With PBE, we obtain for CuBe<sub>4</sub>P<sub>3</sub> (No. 187) (at 1 gigapascals) a density of states within about 0.2 eV of the Fermi energy of 0.367 states/eV per atom.
With PET-OMat-S (machine-learned potential), we obtain for Mo<sub>2</sub>Re (No. 69) (-1% equibiaxial strain in (001)) a volume per atom of 15.4 Å³/atom.
Calculations on Rb2LiRhBr6 (P-3m1) with PBEsol yield a formation energy from the elements of -1.35 eV/atom.
Calculations on Pd<sub>2</sub>CuAg (No. 12) with PET-OMat-S (machine-learned potential) yield a lowest q = 0 optical phonon frequency ν<sub>opt</sub> (minus sign if imaginary) of 88.68 cm^-1.
With PBE, we obtain for FeNi3 (I4/mmm) a volume per atom of 11.1 Å³/atom. Experimentally, FeNi3 (Pm-3m) has a volume of 11.14 Å³/atom (diffraction).
Calculations on Mg<sub>3</sub>Cu<sub>2</sub>P<sub>2</sub>S (No. 123) with AM05 yield a formation energy from the elements of -0.55 eV/atom.
Calculations on HfSiO4 (C2) with PBE yield a volume per atom of 23.3 Å³/atom. Measurements on HfSiO4 (I41/amd) find a volume of 10.73 Å³/atom (diffraction).
With MACE-MPA-0 (machine-learned potential), we obtain for Fe<sub>2</sub>PtPd (No. 123) a formation energy from the elements of -0.15 eV/atom.